Computed values

EuF2 (europous fluoride) (Fm-3m, cubic)
functional: revPBE+D3
compression modulus: 62 GPa
measured: bulk modulus 64.4 GPa (fluorite, single crystal, 300 K, adiabatic, from single-crystal constants, ultrasonic pulse)

Al3 H6 K1 O14 S2 (R-3m, rhombohedral)
functional: LAK
compression modulus: 72 GPa

zinc-blende gallium monoarsenide
functional: vdW-DF2
compression modulus: 45 GPa
measured: bulk modulus 74.8 GPa (zincblende)

fluorite-type strontium dichloride (Fm-3m, cubic)
functional: LDA
compression modulus: 44 GPa
measured: bulk modulus 34.3 GPa (195 K, from ultrasonic pulse-echo elastic constants)

matlockite-type lead bromide fluoride
functional: optB88-vdW
compression modulus: 45 GPa

rock-salt CsF (Fm-3m)
functional: optB88-vdW
compression modulus: 27 GPa
measured: bulk modulus 23.5 GPa (NaCl structure, 298 K, adiabatic)

sapphire (aluminum(III) oxide)
functional: vdW-DF3-opt2
compression modulus: 241 GPa
measured: bulk modulus 255 GPa

EuB6 (europium hexaboride) (Pm-3m, cubic)
functional: r2SCAN0
compression modulus: 158 GPa
measured: bulk modulus 139 GPa (powder, 295 K, synchrotron X-ray diffraction to 30 GPa in neon)

scheelite-type lead tungsten oxide
functional: PET-OMAD, Reuss's bound at 300 K, on a structure that the potential relaxed and DFT didn't
compression modulus: 65 GPa
measured: bulk modulus 66 GPa (powder, equation of state fitted to measured pressure-volume data)

1T-titanium(IV) selenide (P-3m1, trigonal)
functional: vdW-DF-cx, Reuss's bound, as under hydrostatic pressure
compression modulus: 37 GPa

Cs2AgBiBr6 (caesium silver bismuth bromide) (Fm-3m, cubic)
functional: r2SCAN
compression modulus: 25 GPa
measured: bulk modulus 27.3 GPa

2H-SnS2 (P-3m1)
functional: r2SCAN+D3
compression modulus: 36 GPa
measured: bulk modulus 27.9 GPa

delafossite palladium cobalt oxide (R-3m, rhombohedral)
functional: PBE0, Reuss's bound, as under hydrostatic pressure
compression modulus: 227 GPa
measured: bulk modulus 224 GPa (3-layer polytype, powder, high-pressure XRD to 10 GPa)

gray tin (elemental tin)
functional: BEEF-vdW
compression modulus: 33 GPa
measured: bulk modulus 42.5 GPa (semiconducting form)

Ni2SiO4 (dinickel orthosilicate) (Fd-3m, cubic)
functional: r2SCAN0
compression modulus: 239 GPa
measured: bulk modulus 227 GPa (spinel, isothermal, K' fixed at 4)

Ba4Ru3O10 (Cmce)
functional: PBE0
compression modulus: 108 GPa
measured: bulk modulus 113.3 GPa (X-ray diffraction to 5.4 GPa)

alpha-BiB3O6 (C2)
functional: revTPSS
compression modulus: 46 GPa
measured: bulk modulus 38 GPa (high-pressure powder XRD)

skutterudite rhodium triantimonide
functional: r2SCAN0
compression modulus: 110 GPa
measured: bulk modulus 95 GPa (skutterudite)

Re2C (P63/mmc)
functional: rVV10
compression modulus: 380 GPa
measured: bulk modulus 405 GPa (powder XRD under compression)

goslarite (ZnSO4·7H2O)
functional: HSE06+D3
compression modulus: 29 GPa

α-titanium
functional: vdW-DF2
compression modulus: 106 GPa
measured: bulk modulus 110 GPa (hcp)

hexagonal lanthanum sesquioxide (P-3m1, trigonal)
functional: SCAN
compression modulus: 123 GPa
measured: bulk modulus 113 GPa (A-type hexagonal)

magnesite (MgCO3) (R-3c)
functional: r2SCAN
compression modulus: 120 GPa
measured: bulk modulus 111 GPa (magnesite, single crystal, K0' = 4, high-pressure X-ray diffraction)

trippkeite copper(II) metaarsenite
functional: vdW-DF3-opt2
compression modulus: 34 GPa